First-principles data

Task: estimate the PBEsol result for the (10-10) facet of R8 Ge (slab thickness 3.6 Å, H-passivated).
Answer: surface energy γ relative to the bulk crystal and gas-phase H2 0.316 J/m^2

Q: What does PBE+D3(BJ) give for an atomically thin sheet of MoReS3Se (#6) (1L) (remark: doubtful)?
A: The electron work function is 4.54 eV.

Task: estimate the PBE result for Zn2SSe (#156).
Answer: length of lattice vector a 3.942 Å, cell length c 6.475 Å, mass density 4.608 g/cm3, average nearest-neighbour interatomic distance 2.388 Å and minimum interatomic distance 2.356 Å

Q: What does PBE give for the (100) surface of TiMoSi2 (Pmn21) (4.0 Å film)?
A: The surface energy is 1.92 J/m^2.

Task: estimate the PBE result for Rb2K2OBr2 (#44) (remark: doubtful).
Answer: average high-frequency dielectric constant 2.750 and polarization-averaged long-wavelength refractive index 1.658

Task: estimate the PBE+D3(BJ) result for a Pt_Te (q = 0) center (site 2 of 3) in Pt4Se5Te3 (#156) (36-atom supercell).
Answer: DOS within ~0.4 eV of EF 0.309 states/eV per atom

Task: estimate the r²SCAN result for the (110) facet of ScGaAl2P4 (#123) (thickness t = 7.7 Å) (remark: doubtful).
Answer: DOS within ~0.2 eV of EF 0.231 states/eV per atom

Q: What does HSE06@PBE give for the (110) surface of C (Fd-3m) (3.8 Å film, hydrogen-capped)?
A: The electron affinity (EA) is 0.89 eV.

Q: What does PBEsol give for the (010) facet of MgZnO2 (#65) (thickness t = 3.9 Å)?
A: The calculated band gap Eg is 0.00 eV.
As measured, Mg0.5Zn0.5O (alloy) has a band gap of 4.5 eV (film).

Q: What does PBE+D3(BJ) give for an atomically thin sheet of ZnSiS3 (#160) (thickness of 2 layers) (remark: doubtful)?
A: The electron work function is 6.38 eV.

Task: estimate the PBEsol result for Cu3Sn (#59).
Answer: DOS within ~0.2 eV of EF 0.261 states/eV per atom

Task: estimate the PBEsol result for a Te_Se center in naumannite (Ag2Se) (1 in every 8 substituted).
Answer: length of lattice vector a 4.489 Å, b-axis lattice constant 6.948 Å, cell length c 7.483 Å, doped-site bond distance d_avg, averaged over the 6 nearest neighbours 2.799 Å and ΔV/V (per-atom volumes) 2.071 %

Task: estimate the PET-OMat-S (machine-learned potential) result for WGeSi (#107) (remark: without LO-TO splitting).
Answer: maximum zone-center phonon frequency (no LO-TO splitting) 349 1/cm

Q: What does revPBE+D3(BJ) give for SiGeN2O (Cc) (remark: doubtful: it includes the strain energy of another functional's geometry)?
A: The enthalpy of mixing ΔH_mix from the Cmc21 end members Ge2N2O and Si2N2O is 2.318 meV/atom.

Q: What does PBE give for a neutral Ca vacancy in CaF2 (I4/mmm) (under +1% of biaxial strain in the (001) plane, 24-atom cell)?
A: The net spin magnetisation per cell is 2 μ_B and the highest spin magnetic moment among all atomic sites is 0.176 μ_B.

Q: What does LDA give for an atomically thin sheet of ε-InSe (#187) (1L)?
A: The valence band maximum below the vacuum level is 6.22 eV.

Q: What does HSE03 give for an atomically thin sheet of In2SeS?
A: The calculated largest energy gap near the Fermi level is 2.452 eV and the calculated energy of the lowest unoccupied state relative to the highest occupied state is 2.452 eV.

Q: What does WC give for the (11-20) facet of SnSi2Ge3 (#156) (slab thickness 6.0 Å, H-passivated)?
A: The valence band maximum below the vacuum level is 4.57 eV.

Q: What does PBE give for a V_P (q = 0) center (site 2 of 2) in Al4P3As (#115) (32-atom supercell at +1.5% (001) epitaxial strain)?
A: The average outward movement of the atoms coordinating the defect site is -0.157 Å and the maximum host-atom displacement Δr_max is 0.202 Å.

Task: estimate the PBEsol result for MoZn7 (#225).
Answer: DOS within ~0.4 eV of EF 0.277 states/eV per atom

Task: estimate the r²SCAN result for PdPtS2 (#98).
Answer: calculated band gap Eg 0.16 eV

Task: estimate the rVV10 result for an atomically thin sheet of Sn3SiS8 (#12) (thickness of 2 layers).
Answer: valence band maximum below the vacuum level 6.64 eV

Q: What does PBE give for Si8GeCSn6 (Amm2)?
A: The mass density is 4.395 g/cm3, the average nearest-neighbour interatomic distance is 2.371 Å, the length of lattice vector a is 8.104 Å, the b-axis lattice constant is 8.252 Å, the cell length c is 11.54 Å and the average bond length from Ge to its 4 closest atoms is 2.596 Å.

Q: What does HSE03 give for the (11-20) facet of wurtzite CdTe (#186) (thickness t = 9.2 Å)?
A: The calculated band gap Eg is 2.30 eV.
Measurements on CdTe (P63mc) find a band gap of 1.47 eV (film, UV-Vis absorption).

Task: estimate the optB88-vdW result for Bi3SbTe6 (#8).
Answer: calculated largest energy gap near the Fermi level 0.398 eV and calculated energy of the lowest unoccupied state relative to the highest occupied state 0.398 eV

Task: estimate the PBE result for the (100) facet of GaAl2NAs2 (#44) (thickness t = 3.8 Å).
Answer: valence band maximum below the vacuum level 5.65 eV

Q: What does WC give for ZrN (P63/mmc) (remark: doubtful)?
A: The mean carrier speed at the Fermi energy is 4.717 10⁵ m/s.

Q: What does LDA give for the (010) facet of SiGe2N4 (#11) (thickness t = 4.5 Å)?
A: The electron affinity (EA) is 5.70 eV.

Q: What does PBEsol give for a V_N (q = 0) center in CuAu-ordered GaAlN2 (32-atom supercell)?
A: The calculated largest energy gap near the Fermi level is 2.408 eV and the calculated energy of the lowest unoccupied state relative to the highest occupied state is 0.000 eV.

Task: estimate the PBE result for the (100) facet of Co2NiSi6 (#71) (thickness t = 3.8 Å).
Answer: average nearest-neighbour interatomic distance 2.303 Å, distance between the top and bottom atomic planes of the slab 2.130 Å and minimum interatomic distance 2.294 Å

Q: What does r²SCAN give for Pd2TeSe3 (#4)?
A: The DOS within ~0.4 eV of EF is 0.551 states/eV per atom.

Task: estimate the PBEsol result for a Pt_Co center in ScCo2Si2 (#139) (1 in every 10 substituted).
Answer: length of lattice vector a 3.750 Å, cell length c 9.602 Å, doped-site bond distance d_avg, averaged over the 4 nearest neighbours 2.350 Å and ΔV/V (per-atom volumes) 1.886 %